Computed values

Formula	Space group	Case	measured	Theory	Remark	Result
MnP-type NiSi	-	-	-	DFT (r2SCAN)	-	longest distance from Ni to its first shell of neighbours 2.696 Å
MnAuCu	I4mm	-	-	PET-OMat-S (machine-learned potential)	without LO-TO splitting	highest zone-center phonon frequency 207 cm⁻¹
PbGe2Si5	Pmm2	+2.4% uniaxial strain along [001]	-	DFT (r2SCAN)	doubtful: the k-mesh, or the interpolation on it, may be too coarse	shortest distance from Pb to its first shell of neighbours 2.621 Å
AgNaIn2Te4	I-4	-	-	DFT (r2SCAN)	-	formation energy -0.6 eV per atom
GeSnO3	R3m	-	-	G0W0+BSE	-	binding energy of the lowest direct exciton 0.486 eV; energy of the lowest bright exciton 4.084 eV; refractive index at 589 nm with excitons 2.128
Rh3Co5	Pmm2	-	-	MACE-MPA-0 (machine-learned potential)	-	formation energy 0.0 eV per atom
Cu2Sn2Te3	P21/c	at 4 GPa	-	TM	-	density of states within about 0.4 eV of the Fermi level 0.317 states/eV per atom
La3Fe2Co6Ni	R-3m	-	-	PET-OMat-S (machine-learned potential)	-	volume 16 Å³ per atom
Ca3Mg	Cmcm	-	-	MS-B86bl	-	density of states within about 0.2 eV of the Fermi level 1.096 states/eV per atom
Sn4S3Se	Amm2	-	SnS0.75Se0.25 (alloy, orthorhombic, Pnma): smallest direct gap 1.2 eV (film, UV-Vis transmission)	LAK	-	theoretical smallest direct gap 1.050 eV
Mg4Pt2PdIn	R-3m	-	-	hybrid DFT (HSE06)	-	formation energy -0.7 eV per atom
HfZr2Mg3	I4/mmm	-	-	DFT-PBEsol	-	formation energy 0.2 eV per atom
Rb2AgBr7	I4/mmm	-	-	hybrid DFT (HSE06)	-	lattice constant a 8.099 Å; lattice constant c 11.41 Å; density 3.718 g/cm³; mean distance to the nearest neighbour 2.801 Å
CaAuBi	P63mc	-	CaAuBi (F-43m): volume 26.80 Å³/atom (diffraction)	LAK	-	volume 28 Å³ per atom
NiGe3S2Te2	R-3m	on the lattice of SnGe3S2Te2	-	DFT (r2SCAN)	-	net magnetic moment 0.2 μB per atom
LiYTi2O6	R3	-0.5% uniaxial strain along [11-20]	-	DFT (r2SCAN)	doubtful	mean electron effective mass 2.41 electron masses